Compound  Symmetry  Case  observed  Functional  Remark  Result
IBrCl2  P-1  -  -  r2SCAN+D4  -  crystallographic density Dx 3.49 g/cm³
RbInSe2  C2/c  -  -  r2SCAN+rVV10  -  heat of formation -1.12 eV atom⁻¹
LaIn2  P6/mmm  -  -  r2SCAN  -  shear modulus of elasticity 30 GPa; tensile modulus 77 GPa
Li5Hg2As3Se12  I-4  -  -  r2SCAN  -  atomic volume 25.3 Å³/atom
CsTaF6  P6_3/mmc  -  -  HSE06  -  computed minimum vertical gap between the valence and conduction bands 8.82 eV; crystallographic density Dx 2.95 g/cm³; signed distance to the hull of all other phases (positive above) -67 meV per atom
Cs5Al2F11  P4/mmm  -  -  r2SCAN  -  heat of formation -3.36 eV atom⁻¹
NaGdBr3Cl  P-1  -  -  r2SCAN+rVV10  the magnetic order is undecided  magnetic moment 1.17 μ_B/atom
MgCuP  Pnma  -  -  HSE06  -  computed E_gap 0.49 eV
Th2Te  P4/nmm  -  -  the learned potential PET-MAD, at its own relaxed structure and not DFT's  -  volume of the structure optimised with an ML potential alone 30.36 Å³/atom; ΔEf (MLIP-only relaxation) -0.819 eV atom⁻¹; distance to the convex hull for the structure optimised solely with a machine-learnt potential 49 meV per atom
Fe3BO6  Pnma  -  -  r2SCAN+U  -  magnetic moment 0.00 μ_B/atom
CaGeN2  I-42d  -  -  HSE06  -  computed E_gap 4.09 eV
MoKrI3  P6_3/mmc  u: 4.5, double counting: following, kelvin: 600  -  PBEsol+DMFT at 600 K with U = 4.5 eV  -  percentage of magnetic-ion-derived states at the poorer edge of the DMFT gap Eg, reported as 0 if Eg is zero or set by a wide band 0.0 %
Ba2HfTiO6  Fm-3m  -  -  r2SCAN, harmonic  -  softest optical mode frequency at the Γ point (r2SCAN, negative for an unstable mode) 123 1/cm; highest q = 0 phonon frequency from the analytic part of the r2SCAN dynamical matrix 786 1/cm; minimum r2SCAN phonon frequency at cell-doubling zone-boundary points (negative if imaginary) 90 1/cm; r2SCAN most negative phonon frequency (0 if no imaginary modes) 0 1/cm; maximum phonon frequency (r2SCAN) 786 1/cm; average phonon frequency (r2SCAN) 296 1/cm
Mn3Ni2Al  P4/mmm  -  -  r2SCAN  -  atomic volume 12.9 Å³/atom
CsCu2Br3  Cmcm  -  volume = 29.52 Å³/atom (diffraction)  PBE  -  atomic volume 31.3 Å³/atom
Cs2TlPBr6  Fm-3m  -  -  HSE06  -  computed E_gap 1.19 eV
Lu3Pt5Sn2  P63/mmc  -  -  r2SCAN  -  crystallographic density Dx 14.82 g/cm³; signed distance to the hull of all other phases (positive above) 91 meV per atom; cohesive energy per atom 5.83 eV atom⁻¹; D(EF) 0.37 per eV per atom
hexagonal close-packed Ru (10-11) surface  -  -  -  r2SCAN  -  surface energy σ 3.16 J/m²
TlZr2O5F  Cm  -  -  r2SCANh  -  heat of formation -2.90 eV atom⁻¹
CrTi2O5  Cmmm  -  -  r2SCAN+U  -  computed E_gap 1.77 eV
La2NiTiO6  R-3  -  -  r2SCAN+U  -  crystallographic density Dx 6.59 g/cm³
CoRuCl6  C2  -  -  r2SCAN+U  the magnetic order is undecided  largest atomic magnetic moment 2.65 μ_B; Js 0.06 T; energy of the lowest non-ferromagnetic order relative to the ferromagnetic state -9 meV per magnetic atom
ThFe8Al4  I4/mmm  -  -  r2SCAN  -  largest atomic magnetic moment 2.75 μ_B; Js 1.20 T; absolute spin polarisation at the Fermi level 8 %; energy of the lowest non-ferromagnetic order relative to the ferromagnetic state 189 meV per magnetic atom
Li5CuS3  P3m1  -  -  PBEsol, Reuss's bound at 300 K  -  BR (300 K, PBEsol) 46 GPa